With hybrid DFT (HSE06), we obtain for SnHfCl6 in P312, #149 a computed band gap of 4.20 eV.
With DFT (r2SCAN), we obtain for Ta6CoC3S6 in C2/m, #12 a mass density of 9.50 g/cm3, a cohesive energy E_c of 6.80 eV/atom and a Fermi-level density of states of 0.26 per eV per atom.
Calculations on BiBO2F2 in P21, #4 with hybrid DFT (HSE06) yield a computed band gap of 5.38 eV.
Experiment gives KAg(CN)2 (trigonal (F5_10), P-31c) a density of 2.364 g/cm³. With DFT (r2SCAN), we obtain for KAg(CN)2 in R-3 a mass density of 2.44 g/cm3, a decomposition energy ΔE_d (compound minus competing phases) of 203 meV per atom and a cohesive energy E_c of 4.80 eV/atom.
As measured, CuTlS (P4/nmm) has a formation enthalpy of -88.31 kJ/mol (298 K, EMF of cells with a Cu+ solid electrolyte). With DFT (PBEsol), we obtain for CuTlS in P4/nmm, #129 (compare: structure) a V_PBEsol of 20.10 A^3/atom and a PBEsol formation energy of -0.258 eV/atom.
With vdW-DF-cx, we obtain for Sm(OH)F2·H2O in Cm, #8 (remark: 4f moments left out) a total magnetic moment per atom of 0.00 μB per atom.
Calculations on VFe2O4F2 in P42/mnm, #136 with r²SCAN+U yield a total magnetic moment per atom of 0.00 μB per atom.
Calculations on Fe2NiPt2 in C2/m with DFT (r2SCAN) yield a mean atomic volume of 13.3 A^3/atom.
Calculations on Ni2BaSi2 in Cmcm, #63 with r²SCAN+rVV10 yield a formation energy of -0.59 eV/atom.
With r²SCAN+U, we obtain for Ni9O10 in C2/m, #12 a mean atomic volume of 9.4 A^3/atom.
Calculations on SrLa3Co2O8 in Cm with r²SCAN+U (remark: the magnetic order is undecided) yield a total magnetic moment per atom of 0.21 μB per atom.
With r²SCAN+rVV10, we obtain for TaZnO3F in P-1, #2 a formation energy of -2.77 eV/atom.
With r²SCAN+rVV10, we obtain for PdCs2Se4 in Ibam, #72 a total magnetic moment per atom of 0.00 μB per atom.
With r²SCAN+rVV10, we obtain for Mn3ZnTe4 in I-42m, #121 a mean atomic volume of 28.5 A^3/atom.
With G0W0 with the Bethe-Salpeter equation (from r²SCAN), we obtain for hexagonal perovskite MgRbH3 in P63/mmc, #194 (remark: estimated for the indirect exciton, with the direct one at 5.13 eV) a computed E_g^opt (G0W0+BSE) of 4.80 eV.
With DFT (PBEsol), we obtain for RhLiSe2 in P-3m1, #164 a total magnetic moment per atom of 0.00 μB per atom.